DFT results

## GaS (F-43m, cubic)
PET-OMAD-S (machine-learned potential) results
remark: doubtful: it includes the strain energy of another functional's geometry
E_form: -0.17 eV per atom
measured: GaS (P63/mmc): formation enthalpy = -194.1 kJ/mol (298 K)

## demicheleite-(Cl) (BiClS), -1.5% uniaxial strain along [010]
r2SCAN+rVV10 results
electron effective mass m*: 0.69 mₑ

## Gd2Ge3N4O3 (P-421m)
PBE+U results
a: 7.959 Å
c: 5.172 Å

## AsNi2P (Amm2, orthorhombic), +3% uniaxial strain along [010]
PBEsol results
V/N: 13.1 Å³/atom

## ε-FeSi (P213, cubic)
GW (G₀W₀@PBE) results
remark: doubtful: the step to a band edge, which was taken from another method's bands, may not hold here
computed band gap: 0.20 eV
measured: band gap = 0.06 eV (B20 cubic chiral, single crystal, electrical resistivity)

## CuPt-ordered AlAs2Ga, +1.2% biaxial strain in the (0001) plane
SCAN results
total energy per atom referenced to zero strain: 3.337 meV atom⁻¹
average in-plane normal stress (+ tensile, − compressive): 1.997 GPa

## HLiS (Ama2, orthorhombic), +4.5% shear strain between [001] and [010]
PBEsol results
minimum optical phonon frequency ω_min at the Γ point (imaginary modes negative): -39.68 1/cm
average high-frequency dielectric constant: 3.284
directionally averaged long-wavelength refractive index: 1.812

## Ge2O6SnTi (R3m, rhombohedral)
PBE results
low-frequency dielectric constant: 31.8

## Se3TeZn4 (P-43m, cubic), at 4 GPa
LDA results
computed minimum direct band gap: 0.909 eV

## IrSi (Pm-3m)
WC results
mean density of states in a window of roughly ±0.2 eV centred on EF: 1.131 states/eV per atom

## Gd3Ni4Sb4Y (P-43m, cubic), at 12 GPa
PBEsol results
electron effective mass m*: 0.70 mₑ

## CdZn (P-6m2, hexagonal)
LDA results
mean density of states in a window of roughly ±0.2 eV centred on EF: 0.235 states/eV per atom
average Fermi velocity: 12.92 10⁵ m/s
Voigt–Reuss–Hill shear modulus: 14.81 GPa
Hill Young's modulus EH: 41.13 GPa
single-crystal elastic constant C11: 125.7 GPa
single-crystal elastic constant C12: 75.13 GPa

## SSeTa, 2D slab
PBEsol results
remark: doubtful
vacuum work function: 5.63 eV

## PZr (Fm-3m, cubic)
PBEsol results
V/N: 17.9 Å³/atom
measured: volume = 18.30 Å³/atom (diffraction)

## TaMoN (P3m1), on the lattice of HfMoN
PBEsol results
mean density of states in a window of roughly ±0.2 eV centred on EF: 0.661 states/eV per atom
average Fermi velocity: 5.123 10⁵ m/s
direction-averaged Drude plasma frequency: 6.143 eV
intraband plasma energy for polarisation parallel to the basal plane: 5.948 eV
ρ × λ (directional average): 7.434 10⁻¹⁶ Ω m²
resistivity–mean free path product in the basal plane: 7.802 10⁻¹⁶ Ω m²

## Cd5HgS6 (Cm)
GLLB-SC results
direction-averaged hole mass mh (harmonic mean): 0.337 mₑ

## Si2Sn (I4/mmm, tetragonal)
LDA results
V/N: 18.8 Å³/atom

## Hg8SSe3Te4 (C2/m, monoclinic)
LDA results
computed band gap: 0.00 eV

## Al2SeS (P-6m2), -2.25% biaxial strain in the (0001) plane
PBE+D3(BJ) results
minimum optical phonon frequency ω_min at the Γ point (imaginary modes negative): 23.82 1/cm
average high-frequency dielectric constant: 6.579
directionally averaged long-wavelength refractive index: 2.565
birefringence (ne − no): -0.359

## NiSe2Zn (R-3m, rhombohedral), -2.4% biaxial strain in the (0001) plane
PBE results
a: 3.544 Å
c: 18.73 Å
density ρ: 6.896 g/cm³
average nearest-neighbor distance ⟨dNN⟩: 2.522 Å
shortest Zn–neighbor distance in the first coordination shell: 2.688 Å
longest Zn bond length in the first coordination shell: 2.688 Å

## wurtzite AsIn (P63mc, hexagonal)
PET-MAD-S 1.6+D3(BJ) (machine-learned potential) results
B0: 58 GPa
measured: AsIn (F-43m): bulk modulus = 57.9 GPa (from measured elastic constants)

## PbSi7 (I-42m, tetragonal)
r2SCAN+rVV10 results
Voigt–Reuss–Hill shear modulus: 55.79 GPa
Hill Young's modulus EH: 137.3 GPa
single-crystal elastic constant C11: 140.7 GPa
single-crystal elastic constant C12: 56.79 GPa
single-crystal elastic constant C13: 57.17 GPa
single-crystal elastic constant C33: 140.9 GPa

## HgI4Mg (P-4m2, tetragonal)
LDA results
remark: doubtful: it includes the strain energy of another functional's geometry
E_form: -0.95 eV per atom

## CMg3Te (Pm-3m, cubic), +1.2% biaxial strain in the (001) plane
GW (G₀W₀@PBE) results
computed minimum direct band gap: 1.103 eV

## BaO6PbZr2 (I-42m, tetragonal)
PBEsol results
minimum optical phonon frequency ω_min at the Γ point (imaginary modes negative): -75.62 1/cm
average high-frequency dielectric constant: 5.837
directionally averaged long-wavelength refractive index: 2.416
birefringence (ne − no): 0.033

## SeTe7W4 (P3m1, trigonal)
rev-vdW-DF2 results
remark: doubtful
electron effective mass m*: 0.52 mₑ

## AlNbO4 (P-4m2, tetragonal)
MACE-MPA-0 (machine-learned potential) results
V/N: 10.2 Å³/atom

## diamond (C)
WC results
Voigt–Reuss–Hill shear modulus: 510.1 GPa
Hill Young's modulus EH: 1096 GPa
single-crystal elastic constant C11: 1021 GPa
single-crystal elastic constant C12: 133.1 GPa
single-crystal elastic constant C44: 559.9 GPa
measured: shear modulus = 534 GPa, Young's modulus = 1000 GPa (diamond, type IIa), C11 = 1079 GPa (diamond, single crystal, 298 K, adiabatic), C12 = 125 GPa (diamond, 300 K), C44 = 578 GPa (diamond, single crystal, 298 K, adiabatic)

## H2O (I41/amd, tetragonal)
rev-vdW-DF2 results
V/N: 6.1 Å³/atom
measured: volume = 6.20 Å³/atom (diffraction)

## ThB6 (Pm-3m), +1.6% biaxial strain in the (001) plane, other dimensions held
MACE-MPA-0 (machine-learned potential) results
remark: without LO-TO splitting
top zone-centre optical mode: 1282 1/cm

## TiMoSi2 (Pmmm)
LDA results
E_form: -0.42 eV per atom

## 2H-CSi, started as wurtzite
rSCAN results
remark: doubtful: it includes the strain energy of another functional's geometry
total energy with respect to the P63mc structure (form 1): 3.72 meV atom⁻¹